First-principles data

Task: estimate the GW (G0W0@r2SCAN) result for MgNa<sub>2</sub>Si<sub>3</sub>O<sub>8</sub> (P2<sub>1</sub>, #4).
Answer: theoretical E<sub>g</sub> 8.12 eV

Task: estimate the DFT-r2SCAN result for Cu2In2SiS6 (Cc).
Answer: theoretical E<sub>g</sub> 0.78 eV

Q: What does r2SCANh give for dolomite-type BaTi(BO3)2 (R-3)?
A: The theoretical E<sub>g</sub> is 3.89 eV.

Task: estimate the DD-r2SCANH with spin-orbit coupling result for Mg2ZnS3 (Cmc21).
Answer: theoretical E<sub>g</sub> 5.14 eV

Task: estimate the DFT-r2SCAN result for Li<sub>2</sub>In<sub>5</sub> intermetallic (P4/mbm, #127).
Answer: theoretical E<sub>g</sub> 0.00 eV

Task: estimate the PBE0 result for Mg<sub>3</sub>SeS<sub>2</sub> (P-3m1, #164).
Answer: theoretical E<sub>g</sub> 3.64 eV

Task: estimate the DFT-HSE06 result for gallium aluminum nitride (Ga<sub>2</sub>AlN<sub>3</sub>) (Imm2, #44).
Answer: theoretical E<sub>g</sub> 3.79 eV
Experiment gives Ga2AlN3 (alloy, P63mc) a band gap of 4.09 eV (film, photoluminescence peak).

Task: estimate the DFT-HSE06 result for Mg4CdTe5 (P3m1).
Answer: theoretical E<sub>g</sub> 2.49 eV

Task: estimate the DFT-HSE06 result for nickel ruthenium fluoride (NiRuF<sub>6</sub>) (R-3, #148).
Answer: theoretical E<sub>g</sub> 2.44 eV

Task: estimate the DFT-HSE06 result for silver zinc indium telluride (AgZnInTe<sub>3</sub>) (Cc, #9).
Answer: theoretical E<sub>g</sub> 1.21 eV

Q: What does HSE06+D3 give for lead selenide (PbSe<sub>2</sub>) (P6<sub>3</sub>mc, #186)?
A: The theoretical E<sub>g</sub> is 0.00 eV.

Task: estimate the G0W0 with spin-orbit coupling result for CdAsP (I2<sub>1</sub>2<sub>1</sub>2<sub>1</sub>, #24).
Answer: theoretical E<sub>g</sub> 1.19 eV

Task: estimate the DFT-r2SCAN result for Ti3Sn (Pm-3n).
Answer: theoretical E<sub>g</sub> 0.00 eV

Task: estimate the DFT-r2SCAN result for melilite-type ZnSr<sub>2</sub>Si<sub>2</sub>O<sub>7</sub>.
Answer: theoretical E<sub>g</sub> 4.60 eV

Task: estimate the r2SCANh result for LiNbO3-type MgGeO<sub>3</sub>.
Answer: theoretical E<sub>g</sub> 4.62 eV
In the lab, MgGeO3 (Pbca) shows an optical gap of 5.68 eV (polycrystal, 295 K, diffuse reflectance).

Q: What does DD-r2SCANH with spin-orbit coupling give for scandium molybdenum oxide (Sc<sub>6</sub>MoO<sub>12</sub>) (R-3, #148)?
A: The theoretical E<sub>g</sub> is 4.33 eV.

Q: What does r2SCAN+rVV10 give for thorium platinum carbide (Th<sub>6</sub>PtC<sub>4</sub>) (C2/m, #12)?
A: The theoretical E<sub>g</sub> is 0.00 eV.

Q: What does DD-RSH-CAM with spin-orbit coupling give for cesium sulfide (Cs<sub>2</sub>S<sub>5</sub>) (P2<sub>1</sub>2<sub>1</sub>2<sub>1</sub>, #19)?
A: The theoretical E<sub>g</sub> is 3.81 eV.

Q: What does DFT-HSE06 give for barium silver telluride (BaAg<sub>4</sub>Te<sub>3</sub>) (Cmcm, #63)?
A: The theoretical E<sub>g</sub> is 0.59 eV.

Task: estimate the DFT-HSE06 result for orthorhombic Mo<sub>4</sub>O<sub>11</sub> (Pnma, #62).
Answer: theoretical E<sub>g</sub> 0.00 eV

Task: estimate the r2SCAN+rVV10 result for NdTh intermetallic (R-3m, #166) (remark: 4f levels left out).
Answer: theoretical E<sub>g</sub> 0.00 eV

Q: What does evGW0 give for Sr<sub>2</sub>MgB<sub>2</sub>O<sub>6</sub> (C2/m, #12)?
A: The theoretical E<sub>g</sub> is 8.30 eV.
Experimentally, it has an optical gap of 7.21 eV (single crystal, UV cut-off edge in transmission).

Task: estimate the DFT-HSE06 result for calcium gallium phosphide (Ca<sub>3</sub>Ga<sub>2</sub>P<sub>4</sub>) (C2/c, #15).
Answer: theoretical E<sub>g</sub> 1.71 eV

Task: estimate the DFT-r2SCAN result for Sc<sub>2</sub>CSb (P6<sub>3</sub>/mmc, #194).
Answer: theoretical E<sub>g</sub> 0.00 eV